DFT results

FeThSbN [P4/nmm, #129] / r2SCAN / ΔHf: -1.1 eV atom⁻¹
cubic perovskite cesium zinc trifluoride / PBE0 / theoretical energy gap: 6.9 eV
NaAcTeF2 [R-3m] / HSE06 / V/N: 22 Å3/atom
GdAgAl3 [I4mm] / r2SCAN / max. atomic moment: 7.15 Bohr magnetons / μ_0M_s: 0.00 T / spin polarization ratio at the Fermi energy (absolute value): 0.0 % / magnetic energy difference ΔE = E_other − EFM (lowest-energy other order): 0.0 meV per magnetic atom
Si7B6O23 [Ima2, #46], compare: mixture / PBEsol / DFT energy gap at the PBEsol level: 6.07 eV
Zn8Ir4Sr3 [I4/mmm, #139] / PBE / magnetic moment: 0.0 μB per atom
magnesium sulphate [I-4, #82], start: r²SCAN / G₀W₀@r²SCAN / lowest direct Eg^QP (G0W0 from r2SCAN): 9.84 eV / G₀W₀/r²SCAN gap difference Eg(direct) − Eg(fundamental): 0.00 eV
lithium zirconium nitride [P-3m1, #164], anion: N / r2SCAN / energy change on hydrolysis to give NH3: -2.48 eV per H₂O
Ho4GeO4 [Cmmm] / PBE / V/N: 20 Å3/atom
Co2Cr3GeN [Fd-3m, #227] / LDA (remark: the magnetic order is undecided) / max. atomic moment: 0.45 Bohr magnetons / μ_0M_s: 0.00 T / spin polarization ratio at the Fermi energy (absolute value): 0.0 % / magnetic energy difference ΔE = E_other − EFM (lowest-energy other order): -3 meV per magnetic atom
TaSr2N3 [C2/c, #15] / r2SCAN / V/N: 18 Å3/atom [experiment: volume 17.68 Å³/atom (diffraction)]
NaTbCl4 [P-1] / HSE06 (remark: 4f levels left out) / theoretical minimum vertical gap between the valence and conduction bands: 5.92 eV
CoFe2Si [P-43m, #215] / r2SCAN / V/N: 11 Å3/atom
GaScF6 [R-3, #148] / r2SCAN / ΔHf: -3.6 eV atom⁻¹
NbI3 [Cc] / r²SCAN+rVV10 / maximum spin polarization of the current over all directions: 0.0 % / maximum altermagnetic splitting ΔE_max: 0.00 eV / mean altermagnetic band splitting: 0.000 eV / E(lowest non-altermagnetic order) − E(lowest altermagnetic order): -3.8 meV per magnetic atom
Fe2MoB4 [Immm, #71] / PBE / density ρ: 7.16 g/cc / decomposition energy ΔEd (compound minus competing phases): 1 meV per atom / crystal binding energy relative to isolated atoms: 6.28 eV atom⁻¹ / density of states at the Fermi energy: 0.46 per eV per atom